First-principles data

formula  space group  case  expt.  functional  remark  result
trigonal CuGaO2  P3m1, trigonal  -  -  PBE  -  Fermi-surface average of vF 1.439 10⁵ m/s; near-EF spin polarization -27.34 %; largest on-site spin moment 0.144 μB
InGaN2  Pmn21  -  In0.5Ga0.5N (alloy, wurtzite, P63mc): band gap = 1.75 eV (film, 295 K, optical absorption)  HSE06@PBE  -  calculated Eg^dir 1.273 eV
orthorhombic Cr2SeTe  Pmn2_1, orthorhombic  uniaxially strained by +2.4% along [100]  -  LDA  -  N(E) within ~0.2 eV of EF 0.701 states/eV per atom; largest on-site spin moment 3.676 μB
BiNbO4  Pnna  -  -  optB88-vdW  doubtful: it includes the strain energy of another functional's geometry  enthalpy of formation -2.41 eV/atom
orthorhombic Al2As5B2In4Sb3  Amm2, orthorhombic  -  -  SCAN  doubtful: it includes the strain energy of another functional's geometry  enthalpy of formation -0.06 eV/atom
trigonal Al3As5Ga3Sb  P3m1, trigonal  -  -  SevenNet-l3i5 (machine-learned potential)  -  V/N 24.8 A^3/atom
rhombohedral Hg6SeTe6Zn  R3m, rhombohedral  +1% isotropic strain within the (0001) plane  -  PBE  -  ΔE vs. the undeformed cell 1.350 meV per atom; avg. in-plane stress (+ = tension) 0.656 GPa
tetragonal Ba4NaOSb3  I4/mcm, tetragonal  -  -  PBE  -  V/N 35.6 A^3/atom